First-principles data

* inverse spinel NiFe2O4 (space group Imma): PBEsol bulk elastic modulus 190 GPa; vs measured: NiFe2O4 (spinel, Fd-3m): bulk modulus = 182 GPa
* AuIn2 (space group Fm-3m): revPBE bulk elastic modulus 48 GPa
* sillenite-type Bi12GeO20: PBE bulk elastic modulus 50 GPa; vs measured: bulk modulus = 63.3 GPa
* perovskite KMgF3 (space group Pm-3m): r2SCAN bulk elastic modulus 78 GPa; vs measured: bulk modulus = 75.11 GPa (cubic perovskite, 293 K, adiabatic, from single-crystal elastic constants, ultrasonic pulse)
* c-Si: revPBE bulk elastic modulus 86 GPa; vs measured: bulk modulus = 98 GPa (isothermal)
* body-centered cubic Mo: r2SCAN bulk elastic modulus 274 GPa; vs measured: bulk modulus = 261 GPa (fiber)
* rock-salt YSb (space group Fm-3m): HSE06+D3 bulk elastic modulus 70 GPa; vs measured: bulk modulus = 58 GPa
* magnesite (MgCO3) (space group R-3c): vdW-DF-cx, Reuss's bound, as under hydrostatic pressure bulk elastic modulus 104 GPa; vs measured: bulk modulus = 114 GPa (magnesite)
* MnAl2O4 spinel: vdW-DF3-opt2 bulk elastic modulus 188 GPa; vs measured: bulk modulus = 200 GPa (single crystal, Brillouin scattering)
* Mn1 O3 Si1 (space group P21/c): rev-vdW-DF2, Reuss's bound, as under hydrostatic pressure bulk elastic modulus 71 GPa; vs measured: bulk modulus = 102 GPa (clinopyroxene P21/c)
* half-Heusler HfNiSn (space group F-43m): rev-vdW-DF2 bulk elastic modulus 133 GPa
* cubic Laves phase YAl2, using the r²SCAN-relaxed structure: RPA bulk elastic modulus 81 GPa; vs measured: bulk modulus = 80 GPa
* cubic NiS2: r2SCAN+D3 bulk elastic modulus 98 GPa; vs measured: bulk modulus = 109 GPa (vaesite, isothermal, linear P-V fit to 4 GPa, static compression)
* layered LiCoO2 (space group R-3m): PBEsol bulk elastic modulus 158 GPa; vs measured: bulk modulus = 149 GPa (powder, high-pressure X-ray diffraction)
* C15 CaAl2 (space group Fd-3m): r2SCAN bulk elastic modulus 61 GPa; vs measured: bulk modulus = 47 GPa
* Os (space group P63/mmc): AM05 bulk elastic modulus 444 GPa; vs measured: bulk modulus = 395 GPa (quasi-hydrostatic, helium pressure medium, high-pressure compression)
* cubic BaZrO3: PBEsol bulk elastic modulus 163 GPa
* 1T-VSe2: PBE+U, Reuss's bound, as under hydrostatic pressure bulk elastic modulus 3 GPa; vs measured: bulk modulus = 46.5 GPa (1T trigonal, 300 K, high-pressure powder x-ray diffraction)
* chalcopyrite ZnGeP2 (space group I-42d): PBE+D3, under hydrostatic pressure bulk elastic modulus 82 GPa; vs measured: bulk modulus = 79 GPa (energy-dispersive x-ray diffraction in a diamond anvil cell)
* sellaite (MgF2): BEEF-vdW bulk elastic modulus 89 GPa; vs measured: bulk modulus = 101.9 GPa (adiabatic)
* hcp Mg (space group P63/mmc): SCAN bulk elastic modulus 39 GPa; vs measured: bulk modulus = 35.4 GPa (isothermal)
* B1 CrN: HSE06 bulk elastic modulus 277 GPa; vs measured: bulk modulus = 257 GPa (powder, 300 K, synchrotron X-ray diffraction in a large-volume press)
* Ti2GaN (space group P63/mmc): HSEsol bulk elastic modulus 189 GPa; vs measured: bulk modulus = 189 GPa (hexagonal, fit to compression data up to about 50 GPa)
* Ta2AlC MAX phase (space group P63/mmc): PBEsol bulk elastic modulus 205 GPa; vs measured: bulk modulus = 251 GPa (by compression in a diamond-anvil cell)
* CuInTe2 (space group I-42d): SCAN bulk elastic modulus 49 GPa; vs measured: bulk modulus = 45.4 GPa
* c-BN: rev-vdW-DF2 bulk elastic modulus 376 GPa; vs measured: bulk modulus = 369 GPa (cubic)
* dwornikite (NiSO4·H2O): BEEF-vdW bulk elastic modulus 59 GPa; vs measured: bulk modulus = 60 GPa (monoclinic kieserite type (alpha), high-pressure crystallography)
* Al (space group Fm-3m): revPBE+D3 bulk elastic modulus 95 GPa; vs measured: bulk modulus = 76 GPa (polycrystal, average value)
* FeOCl (space group Pmmn): r2SCAN+D3 bulk elastic modulus 41 GPa; vs measured: bulk modulus = 45 GPa (FeOCl type, 6 K, XRD equation of state)
* B1 AgBr: r2SCAN, Reuss's bound at 300 K bulk elastic modulus 40 GPa; vs measured: bulk modulus = 40.5 GPa (300 K)
* alpha-As2Te3 (space group C2/m): PBE+D3, Reuss's bound, as under hydrostatic pressure bulk elastic modulus 33 GPa; vs measured: bulk modulus = 24 GPa (powder, high-pressure X-ray diffraction)
* Mg48Si34O85(OH)62 (space group Pm): HSE06+D3 bulk elastic modulus 72 GPa